Computed values

Compound, Symmetry, Case, measured, Method, Remark, Result
CdF6Rb2Zn, #225, -, -, PET-MAD-S 1.6 (machine-learned potential), -, modulus of rigidity (Hill average) 31.66 GPa; Hill-averaged Young's modulus 82.89 GPa; elastic tensor component C11 125.8 GPa; elastic tensor component C12 45.72 GPa; elastic tensor component C44 27.03 GPa; Poisson's ratio ν_H in the Hill approximation 0.309
Ag4CaP2, #65, (001) in-plane biaxial strain of +0.8%, -, MS-B86bl, -, theoretical energy band gap 0.00 eV
B6ScV2, #191, -, -, optB88-vdW, -, electronic density of states near the Fermi level (within about 0.2 eV) 0.328 states/eV per atom
InLaSe3, #62, constrained to the LaLuSe3 lattice, -, HSE, -, theoretical smallest valence-to-conduction band gap at the same k-point 1.632 eV
Cl2F2KRb, #63, -, -, r²SCAN, -, formation energy -2.00 eV per atom
NiAs-type PtSn, #194, "biaxially strained by +1.6% in the (11-20) plane, cell otherwise fixed", -, GGA-PBEsol, -, electronic density of states near the Fermi level (within about 0.2 eV) 0.387 states/eV per atom; mean carrier speed at the Fermi energy 9.324 10⁵ m/s; energy difference ΔE with respect to the unstrained lattice 10.50 meV/atom; direction-averaged in-plane stress σ_ip (positive for tension) 4.996 GPa
CdLa3O, #221, -1% strain applied along the [110] axis, -, HSE12s, -, lowest q = 0 optical phonon frequency ν_opt (minus sign if imaginary) 75.53 cm-1
RbBrF2, R-3m, -1.5% biaxial strain in the (0001) plane, -, vdW-DF3-opt1, without LO-TO splitting, highest phonon wavenumber at q = 0 (without LO–TO splitting) 453 cm-1
Al2Hf, #191, -, -, DFT-LDA, -, average volume per atom 16.8 Å³/atom
Al4CuPtRh2, #166, -, -, HSE, -, theoretical energy band gap 0.00 eV
Al4H4SSe3, #1, -, -, optB88-vdW, -, average volume per atom 21.0 Å³/atom
AgBaBiSr, #216, -, -, GAM, -, lowest q = 0 optical phonon frequency ν_opt (minus sign if imaginary) 60.02 cm-1
HgMnPd, #129, -, -, PBEsol+SOC, not the ground state, electronic density of states near the Fermi level (within about 0.2 eV) 0.690 states/eV per atom; highest spin magnetic moment among all atomic sites 2.812 μ_B; highest atom-resolved orbital moment m_L in absolute value 0.009 μ_B
BaY, #164, -, -, GGA-PBEsol, doubtful, mean carrier speed at the Fermi energy 1.980 10⁵ m/s; ρλ figure of merit for c-axis transport 20.91 10⁻¹⁶ Ω m²
PbSe3Sr2, #164, -, -, vdW-DF3-opt1, -, formation energy -1.65 eV per atom
Sn3GeS2Se6, P3m1, -1.6% biaxial strain in the (0001) plane, -, DFT-LDA, -, energy difference ΔE with respect to the unstrained lattice 5.141 meV/atom; direction-averaged in-plane stress σ_ip (positive for tension) -2.271 GPa
CSi, #65, at p = 2 GPa, CSi (R3m) at ambient pressure: volume = 10.34 Å³/atom (diffraction), HSE06+D3(BJ), -, average volume per atom 13.9 Å³/atom
CdMgSe3Zn, #160, constrained to the MgCdZnS3 lattice, -, r²SCAN, -, nearest-neighbor distance averaged over all atoms 2.418 Å; mean bond length between the Se site and its 4 nearest neighbours 2.448 Å
LaPdZn2, R3m, -, -, r²SCAN, -, average volume per atom 21.2 Å³/atom
Al4As5Ga, #44, -, -, GGA-PBEsol, -, formation energy -0.41 eV per atom
Ag3AsO4, #218, (001) in-plane biaxial strain of +1%, -, r²SCAN, -, energy difference ΔE with respect to the unstrained lattice 0.793 meV/atom; direction-averaged in-plane stress σ_ip (positive for tension) 0.866 GPa
CdF6GaIn, #149, -, -, HSE, -, theoretical smallest valence-to-conduction band gap at the same k-point 3.961 eV
H6Li2Pt, #225, (001) in-plane biaxial strain of +2.4%, -, r²SCAN, -, static relative permittivity 14.3
Al2In3P3Sb2, #160, -, -, HSE, -, theoretical energy band gap 0.24 eV
MnRh2Ga, Fm-3m, "+1.5% uniaxial strain along [001], other dimensions held", -, r²SCAN+rVV10, -, electronic density of states near the Fermi level (within about 0.2 eV) 0.584 states/eV per atom; mean carrier speed at the Fermi energy 3.196 10⁵ m/s; spin polarization around the Fermi energy 62.40 %; highest spin magnetic moment among all atomic sites 3.853 μ_B; energy difference ΔE with respect to the unstrained lattice 2.663 meV/atom; applied uniaxial stress (σ > 0 for tension) 4.167 GPa
GeO14Sc4Si3, #6, -, -, GGA-PBEsol, -, average volume per atom 11.3 Å³/atom
P2TaV, #26, -, -, r²SCAN+SOC, -, average volume per atom 14.8 Å³/atom
BaCdO2, #152, -, -, DFT-LDA, doubtful, hole eff. mass (directional harmonic avg.) 4.203 m0
Li6OTe2, #225, -, -, GGA-PBEsol, -, electron effective mass m* 0.30 m0
Ag4Au3Bi4Cu, #121, -, -, r²SCAN, -, average volume per atom 22.0 Å³/atom
GeSi4C4Sn, I-4, +1.5% uniaxial strain along [001], -, r²SCAN, -, energy difference ΔE with respect to the unstrained lattice 2.225 meV/atom; applied uniaxial stress (σ > 0 for tension) 3.661 GPa
SnTaV, #74, constrained to the TaVGa lattice, -, r²SCAN, -, lowest q = 0 optical phonon frequency ν_opt (minus sign if imaginary) 54.33 cm-1